Calculated properties

| Formula | Space group | System | Functional | Remark | Result | lab value |
|---|---|---|---|---|---|---|
| ordered Hf0.5Zr0.5B | Amm2, No. 38 | - | DFT (LDA) | - | density of states within about 0.4 eV of the Fermi level 0.610 states/eV per atom | - |
| zirconium(II) oxide (ZrO) | P-62m, No. 189 | in the TiO lattice | MN15-L | - | density of states within about 0.2 eV of the Fermi level 0.043 states/eV per atom | - |
| In2Al2P3As | P-4m2, No. 115 | +3% strain along [110], no Poisson relaxation | DFT-HSE06 | - | lowest optical phonon at the zone centre (negative if imaginary) 57.56 cm⁻¹ | - |
| YRu2SiP | I4mm, No. 107 | - | r²SCAN+rVV10 | - | volume 15.9 Å³/atom | - |
| LiThNTe | R-3m | - | DFT-HSE06 | - | computed smallest direct gap 1.949 eV | - |
| La3Y3Zn3AlTl2 | Imm2, No. 44 | - | DFT-r2SCAN | - | volume 26.6 Å³/atom | - |
| Hg4S2SeTe | Amm2, No. 38 | - | DFT-r2SCAN | - | density 7.635 g/cm³; mean distance to the nearest neighbour 2.625 Å; lattice constant a 4.353 Å; lattice constant b 8.710 Å; lattice constant c 12.31 Å; mean distance from the Hg site to its 4 nearest neighbours 2.669 Å | - |
| Zr2Se | P63/mmc, No. 194 | under biaxial strain of +0.5% in the (11-20) plane | PET-MAD-S 1.6 (machine-learned potential) | without LO-TO splitting | highest zone-center phonon 226 cm-1 | - |
| AlB3P2Sb2 | Cmm2, No. 35 | at 12 gigapascals | DFT-r2SCAN | - | volume 15.5 Å³/atom | - |
| Mg5InZn | P4/mmm | - | DFT (LDA) | doubtful: it includes the strain energy of another functional's geometry | formation energy 0.00 eV/atom | - |
| In3Al2P3As2 | R3m, No. 160 | - | HISS | - | computed band gap 1.93 eV | - |
| HfTiN | P4/nmm, No. 129 | - | DFT-HSE06 | - | computed band gap 0.00 eV | - |
| Mg2Ge2AsP3 | C2, No. 5 | - | DFT-PBEsol | - | formation energy -0.28 eV/atom | - |
| In5N4P | R3m | at 20 GPa | DFT-PBEsol | without LO-TO splitting | highest zone-center phonon 649 cm-1 | - |
| silicon(IV) sulfide (SiS2) | P21/c, No. 14 | - | HSE06+D3(BJ) | - | formation energy -0.86 eV/atom | SiS2 (Ibam): formation enthalpy = -250.6 kJ/mol (298 K) |
| cubic CsPbF3 | Pm-3m | - | DFT-PBEsol | - | volume 22.3 Å³/atom | volume = 22.12 Å³/atom (diffraction) |